DFT results

* Cu₄LuYO₈ (space group No. 82): PBEsol computed band gap Eg 0.00 eV
* AlLaSiO (space group No. 186), at 2.5 GPa: PBEsol computed band gap Eg 0.45 eV
* AgCuAsO₃ (space group No. 7): GW (G0W0@r²SCAN) computed band gap Eg 1.79 eV
* SnCu₂GeO₆ (space group No. 25): rev-vdW-DF2 computed band gap Eg 0.00 eV
* 3R-WS2 (space group R3m), +1.5% shear strain between [1-100] and [11-20]: HSE06+D3 computed band gap Eg 1.71 eV; vs experiment: unstrained WS2 (3R, R3m): optical gap = 2.07 eV
* MgHfN2 (space group P3m1), -0.5% biaxial strain in the (11-20) plane: r²SCAN computed band gap Eg 2.80 eV
* Sc6SnGeO4 (space group C2/m): r²SCAN+rVV10 computed band gap Eg 0.00 eV
* Al₄RuRh₂ (space group No. 160), biaxial ε∥ = +2%, (0001) plane: optB86b-vdW computed band gap Eg 0.00 eV
* VTaO₅ (space group No. 2): HSE06 computed band gap Eg 3.06 eV
* Al₆W₂Ti (space group No. 21): PBEsol computed band gap Eg 0.00 eV
* CsKNa2Mg4Bi4 (space group I4mm): HSE06 computed band gap Eg 0.67 eV
* Sr₂GeO₄ (space group No. 40): PBEsol+D3(BJ) computed band gap Eg 3.26 eV
* In2Al4PSb5 (space group Cm), -2.4% biaxial strain in the (001) plane: r²SCAN computed band gap Eg 0.73 eV
* Ni₃PtLa₂ (space group No. 166): HISS computed band gap Eg 0.00 eV
* La₂Te₂S (space group No. 166): evGW0@r²SCAN computed band gap Eg 2.20 eV
* Sn₂AgNi (space group No. 11), using the NiCuSn₂ cell parameters: HSE06 computed band gap Eg 0.00 eV
* ordered In₀.₅Al₀.₅Te (space group No. 8): TM computed band gap Eg 0.65 eV
* Cu₂TlRbF₆ (space group No. 97), at 4 GPa: PBEsol computed band gap Eg 0.00 eV
* AlGaSe₃ (space group No. 36), uniaxial [001] strain of +2%, laterally clamped: r²SCAN+D3(BJ) computed band gap Eg 1.22 eV
* AlNiMg₂ (space group No. 194), -0.75% uniaxial deformation along [11̄00]: PBEsol+DMFT computed band gap Eg 0.00 eV
* AuSn (space group P6/mmm): SCAN+rVV10 computed band gap Eg 0.00 eV; vs experiment: AuSn (B8_1, P63/mmc): band gap = 0 eV (a metal, no gap)
* Ga₆InSb₄As₃ (space group No. 160): HLE17 computed band gap Eg 0.00 eV
* CdCa₃ (space group No. 63), using the Ca₃Zn cell parameters: r²SCAN computed band gap Eg 0.00 eV
* NiAl4 (space group I4/m), +2.4% biaxial strain in the (001) plane: PBEsol computed band gap Eg 0.00 eV
* MoW₂ (space group No. 63): MS-B86bl computed band gap Eg 0.00 eV
* TaNb2Mo8 (space group C2/m), -1% biaxial strain in the (001) plane: HISS+SOC computed band gap Eg 0.00 eV
* Cu₂Co (space group No. 164): PBEsol+SOC computed band gap Eg 0.00 eV
* Al₄CuIr₅ (space group No. 123), biaxial ε∥ = -1.5%, (001) plane: PBEsol computed band gap Eg 0.00 eV
* InPt₂Ca₂ (space group No. 15): PBEsol computed band gap Eg 0.00 eV
* C18H10Cl2O2S2 (space group P-1), at 1 GPa: GW (G0W0@HSE06) computed band gap Eg 3.15 eV; vs experiment: C18H10Cl2O2S2 (P-1) at ambient pressure: optical gap = 2.08 eV (295 K, optical spectroscopy)
* PbTiO3 (space group R-3c): M08-SO computed band gap Eg 6.01 eV
* NaO (space group Cmce): WC computed band gap Eg 2.50 eV